First-principles data

crystal & space group & system & theory & remark & result & measured \\
\hline
polar orthorhombic (Pca21) Hf0.5Zr0.5O2 with Si on 6.25% of the cation sites & - & (001) film at -2% biaxial strain, one quasi-random Hf15Zr15Si2O64 cell & LDA & not checked against measurements & a lattice parameter 5.122 angstrom; b-axis lattice constant 4.880 angstrom; c 5.049 angstrom & - \\
Sr-doped polar orthorhombic ZrO$_{2}$ (Pca2₁) with Sr on 6.25% of cation sites and charge-compensating vacancies on 3.12% of O sites & - & (111) film, ε$_{xx}$ = ε$_{yy}$ = 0%, single SQS cell (Zr$_{30}$Sr$_{2}$O$_{62}$) & r²SCAN & not checked against measurements & a lattice parameter 5.307 angstrom; b-axis lattice constant 5.079 angstrom; c 5.150 angstrom & - \\
LuB$_{2}$C$_{2}$ & #127 & - & r²SCAN & - & unit-cell parameter a 5.303 angstrom; lattice constant c 3.441 angstrom & a = 5.321, c = 3.447 Å (diffraction) \\
wurtzite AlN with Mg on 16.7% of the cation sites and Ta on 8.33% of the cation sites & - & (0001) film at -1% biaxial strain, one quasi-random Al36Mg8Ta4N48 cell & r²SCAN+rVV10 & not checked against measurements & a lattice parameter 3.148 angstrom; c 5.062 angstrom & - \\
wurtzite GaN alloyed with Mg and Ta at 16.7% and 8.33% of the cation sites, respectively & - & fully relaxed, single Ga$_{36}$Mg$_{8}$Ta$_{4}$N$_{48}$ SQS & r²SCAN & not checked against measurements & a lattice parameter 3.239 angstrom; c 5.216 angstrom & - \\
Mg-doped polar orthorhombic ZrO$_{2}$ (Pca2₁) with Mg on 9.38% of cation sites and charge-compensating vacancies on 4.69% of O sites & - & fully relaxed, single Zr$_{29}$Mg$_{3}$O$_{61}$ SQS & r²SCAN+rVV10 & not checked against measurements; a more distorted form of the stress-free polar phase is lower & a lattice parameter 5.209 angstrom; b-axis lattice constant 5.080 angstrom; c 5.084 angstrom & - \\
wurtzite AlN with B on 8.33% of the cation sites & - & (0001) film at +2% biaxial strain, one quasi-random Al44B4N48 cell & r²SCAN+rVV10 & not checked against measurements & a lattice parameter 3.122 angstrom; c 4.848 angstrom & - \\
polar orthorhombic (Pca21) HfO2 with La on 3.12% of the cation sites, Al on 3.12% of the cation sites and compensating vacancies on 1.56% of the O sites & - & stress-free, one quasi-random Hf30LaAlO63 cell & r²SCAN+rVV10 & not checked against measurements & a lattice parameter 5.231 angstrom; b-axis lattice constant 5.006 angstrom; c 5.062 angstrom & - \\
zinc blende AlN with Zn on 16.7% of the cation sites and V on 8.33% of the cation sites & - & stress-free, one quasi-random Al36Zn8V4N48 cell & PBEsol & not checked against measurements & a lattice parameter 4.416 angstrom & - \\
Hf$_{0.5}$Zr$_{0.5}$O$_{2}$ in the polar orthorhombic Pca2_1 structure with La replacing 6.25% of the cations and O vacancies on 1.56% (compensating) and 1.56% (uncompensated) of the O sites & - & fully relaxed, single Hf$_{15}$Zr$_{15}$La$_{2}$O$_{62}$ SQS & HSE06 & not checked against measurements & a lattice parameter 5.283 angstrom; b-axis lattice constant 5.066 angstrom; c 5.111 angstrom & - \\
lanthanum-doped wurtzite AlN (16.7% of cation sites) & - & (0001) film, ε$_{xx}$ = ε$_{yy}$ = -3%, single SQS cell (Al$_{40}$La$_{8}$N$_{48}$) & PBEsol & not checked against measurements & a lattice parameter 3.153 angstrom; c 5.299 angstrom & - \\
Lu-doped polar orthorhombic Hf$_{0.5}$Zr$_{0.5}$O$_{2}$ (Pca2₁) with Lu on 6.25% of cation sites and charge-compensating vacancies on 1.56% of O sites & - & (111) film, ε$_{xx}$ = ε$_{yy}$ = 0%, single SQS cell (Hf$_{15}$Zr$_{15}$Lu$_{2}$O$_{63}$) & PBEsol & not checked against measurements & a lattice parameter 5.242 angstrom; b-axis lattice constant 5.045 angstrom; c 5.086 angstrom & - \\
Al$_{0.75}$Sc$_{0.25}$N in the NaCl (B1) structure containing 33.3% gallium on the metal sites & - & fully relaxed, single Al$_{20}$Ga$_{16}$Sc$_{12}$N$_{48}$ SQS & r²SCAN & - & a lattice parameter 4.231 angstrom & - \\
Y-doped polar orthorhombic Hf$_{0.5}$Zr$_{0.5}$O$_{2}$ (Pca2₁) with Y on 18.8% of cation sites and charge-compensating vacancies on 4.69% of O sites & - & fully relaxed, single Hf$_{13}$Zr$_{13}$Y$_{6}$O$_{61}$ SQS & LDA & the polar phase is strongly distorted; a more distorted form of the stress-free polar phase is lower & a lattice parameter 5.179 angstrom; b-axis lattice constant 5.077 angstrom; c 5.077 angstrom & - \\
layered hexagonal (held flat) GaN with Sc on 50% of the cation sites, with the dopants filling whole columns along c & - & stress-free, Ga24Sc24N48 cell & LDA & - & a lattice parameter 3.488 angstrom; c 4.451 angstrom & - \\
rock salt AlN with Ca on 4.17% of the cation sites and Zr on 4.17% of the cation sites & - & stress-free, one quasi-random Al44Ca2Zr2N48 cell & LDA & not checked against measurements & a lattice parameter 4.082 angstrom & - \\
o-ZrO$_{2}$ (Pca2₁, polar) with 3.12% of O sites vacant and uncompensated & - & 0% biaxially strained (111) film, modeled with a cell of Zr$_{32}$O$_{62}$ & PBEsol & not checked against measurements & a lattice parameter 5.252 angstrom; b-axis lattice constant 5.050 angstrom; c 5.050 angstrom & - \\
planar-constrained hexagonal h-GaN with 16.7% of the cations replaced by Lu & - & -1% biaxial strain relative to the wurtzite phase's (0001) plane, one Ga$_{40}$Lu$_{8}$N$_{48}$ SQS cell & r²SCAN & not checked against measurements & a lattice parameter 3.240 angstrom; c 5.309 angstrom & - \\
rutile-phase TiO$_{2}$ doped substitutionally with 1 Al in place of Ti and interstitially with 1 Li per 16 formula units & - & energetically most favorable arrangement found, stress-free monoclinic cell (Cm), referred to ideal rutile axes with a ≤ b & PBEsol & not checked against measurements; the rutile cell can't hold a distortion that may lower it & unit cell parameter a 4.584 angstrom; b-axis length 4.644 angstrom; lattice constant c 2.928 angstrom; cell volume divided by the number of formula units 31.17 Å^3; maximum deviation from 90° of the angles between lattice vectors 0.4 ° & - \\
boron-doped wurtzite AlN (20.8% of cation sites) & - & fully relaxed, single Al$_{38}$B$_{10}$N$_{48}$ SQS & LDA & not checked against measurements & a lattice parameter 2.979 angstrom; c 4.781 angstrom & - \\
wurtzite Ga0.75Sc0.25N with Al on 16.7% of the cation sites & - & stress-free, one quasi-random Ga28Sc12Al8N48 cell & HSE06 & not checked against measurements & a lattice parameter 3.261 angstrom; c 5.157 angstrom & - \\
ZrRhSn & #189 & - & r²SCAN & - & unit-cell parameter a 7.336 angstrom; lattice constant c 3.674 angstrom & a = 7.338, c = 3.61 Å (Fe2P type) \\
rutile-type TiO$_{2}$ with 1 Hf substituted for Ti per 8 formula units & - & (110) film biaxially strained by 0%, space group C2/m, indexed on the ideal rutile cell with a ≤ b & LDA & not checked against measurements; for one orientation of the dopants & unit cell parameter a 4.587 angstrom; b-axis length 4.587 angstrom; lattice constant c 2.955 angstrom; cell volume divided by the number of formula units 31.09 Å^3; maximum deviation from 90° of the angles between lattice vectors 0.4 ° & - \\
wurtzite GaN with In on 8.33% of the cation sites & - & (0001) film at -2% biaxial strain, one quasi-random Ga44In4N48 cell & LDA & not checked against measurements & a lattice parameter 3.118 angstrom; c 5.238 angstrom & - \\
Ba-alloyed SrTiO$_{3}$ perovskite with 1 Ba on the Sr sublattice per 4 formula units & - & (001) film clamped to the lattice of LaNiO3, space group Cmm2, pseudocubic axes a ≤ b & PBEsol & not checked against measurements; for one orientation of the dopants & unit cell parameter a 3.796 angstrom; b-axis length 3.796 angstrom; lattice constant c 4.084 angstrom; cell volume divided by the number of formula units 58.84 Å^3; average bond angle at anions shared by neighboring octahedra 169.3 ° & - \\
Al4Ca & I4/mmm & - & PBEsol & - & unit-cell parameter a 4.2968 angstrom; lattice constant c 11.2075 angstrom & a = 4.36 Å (BaAl4 type) \\
polar orthorhombic HfO$_{2}$ with Ce substituting for 6.25% of the cations & - & (111) film, ε$_{xx}$ = ε$_{yy}$ = +3%, single SQS cell (Hf$_{30}$Ce$_{2}$O$_{64}$) & r²SCAN+rVV10 & not checked against measurements & a lattice parameter 5.324 angstrom; b-axis lattice constant 5.116 angstrom; c 5.123 angstrom & - \\
wurtzite AlN with Ca on 8.33% of the cation sites and Zr on 8.33% of the cation sites & - & (0001) film at +3% biaxial strain, one quasi-random Al40Ca4Zr4N48 cell & LDA & not checked against measurements & a lattice parameter 3.284 angstrom; c 4.855 angstrom & - \\
zinc blende phase of GaN with 2.08% of the cations and 2.08% of the N atoms removed to form compensating vacancies & - & variable-cell relaxation to zero stress, Ga$_{47}$N$_{47}$ supercell & r²SCAN & - & a lattice parameter 4.508 angstrom & - \\
Ba-doped polar orthorhombic Hf$_{0.5}$Zr$_{0.5}$O$_{2}$ (Pca2₁) with Ba on 3.12% of cation sites and charge-compensating vacancies on 1.56% of O sites & - & fully relaxed, single Zr$_{16}$Hf$_{15}$BaO$_{63}$ SQS & r²SCAN+rVV10 & not checked against measurements & a lattice parameter 5.272 angstrom; b-axis lattice constant 5.043 angstrom; c 5.091 angstrom & - \\
lutetium-doped wurtzite GaN (8.33% of cation sites) & - & (0001) film, ε$_{xx}$ = ε$_{yy}$ = +2%, single SQS cell (Ga$_{44}$Lu$_{4}$N$_{48}$) & r²SCAN & not checked against measurements & a lattice parameter 3.293 angstrom; c 5.151 angstrom & - \\
zinc blende Al0.75Sc0.25N with Lu on 4.17% of the cation sites & - & stress-free, one quasi-random Al34Sc12Lu2N48 cell & r²SCAN+rVV10 & not checked against measurements & a lattice parameter 4.520 angstrom & - \\